Calculated properties

With r2SCANh, we obtain for W₂Ba₃O₉ in R3̄c, rhombohedral a magnetic moment of 0.00 Bohr magnetons per atom.
With r2SCAN+rVV10, we obtain for Cu2CdSiS4 in Pmn21 a max. AOFM for longitudinal acoustic waves of 5.18 10⁻¹⁵ s³/kg, a highest value of the Brillouin figure n⁷p²/(ρv) of 356 10⁻⁹ m² s/kg, a pressure coefficient of the mean refractive index of 2.47 10⁻³ per GPa and a max. stress optical coefficient (SOC) of 28.18 per TPa.
Calculations on Ca2P2Se6 in P21/c with Boltzmann equation in r2SCAN+rVV10 yield a ratio of coherence conductivity κ_c to total lattice thermal conductivity κ_L at room temperature (BTE with the r2SCAN functional) of 14.25 %, a lattice thermal conductivity anisotropy ratio κ_max/κ_min at room temperature (BTE, r2SCAN) of 1.25, a worst-direction phonon thermal conductivity k_ph at room temperature (Boltzmann transport, r2SCAN) of 0.99 W m⁻¹ K⁻¹, a mean relative phonon linewidth at room temperature (BTE, r2SCAN) of 2.52 % and a r2SCAN BTE lattice thermal conductivity at room temperature, averaged over x, y and z of 1.15 W m⁻¹ K⁻¹.
With HSE06, we obtain for Ga2AlN3 in Imm2 a calculated minimum vertical gap between the valence and conduction bands of 3.77 eV. In the lab, Ga2AlN3 (alloy, P63mc) shows a band gap of 4.09 eV (film, photoluminescence peak).
Calculations on MgY₃O in Pm3̄m, cubic with r2SCAN yield a calculated VBM–CBM gap of 0.00 eV.
With r2SCAN, we obtain for orthorhombic FeTe₂ an a-axis lattice thermal conductivity at room temperature (r2SCAN, phonon BTE) of 19.41 W m⁻¹ K⁻¹, a κ_L along b at room temperature (r2SCAN, phonon BTE) of 17.51 W m⁻¹ K⁻¹, a lattice thermal conductivity along the c axis at room temperature (BTE, r2SCAN) of 18.37 W m⁻¹ K⁻¹, a phonon mean-free-path at a normalised accumulated thermal conductivity of 0.5 at room temperature (Peierls–Boltzmann equation, r²SCAN) of 90.2 nm, an isotope-pure κ_ph at room temperature, averaged over directions (BTE, r2SCAN) of 19.79 W m⁻¹ K⁻¹ and a τ_4ph⁻¹/τ_tot⁻¹ for heat-carrying modes (r2SCAN-BTE, T = 300 K) of 2.7 %. In experiments on FeTe2 (Pnnm), the thermal conductivity is 3.36 W/(m K) (polycrystal, 300 K, measured total).
With r2SCAN+U, we obtain for MoVAlO₇ in Pnma, orthorhombic a density of 3.38 g/cm³ and an energy relative to the most stable decomposition products of 0 meV atom⁻¹.
Calculations on AlZnAsS in I2₁2₁2₁, orthorhombic (bands: hse06, direction: fastest, kelvin: 300, field: 100, length: 50) with ensemble Monte Carlo (on r2SCAN's valleys corrected by HSE06) yield a maximum of the electron velocity–field curve of 1.533 10⁷ cm/s, a field strength at which the electron drift velocity rises to 90% of its maximum of 55 kV/cm, an electric field at peak electron drift velocity of 78 kV/cm, a (v_peak − v_d(2E_peak))/v_peak for electrons of 24 %, an electron drift velocity at 100 kV/cm of 1.46 10⁷ cm/s and a mean electron energy ⟨E⟩ (F = 100 kV/cm) of 0.382 eV.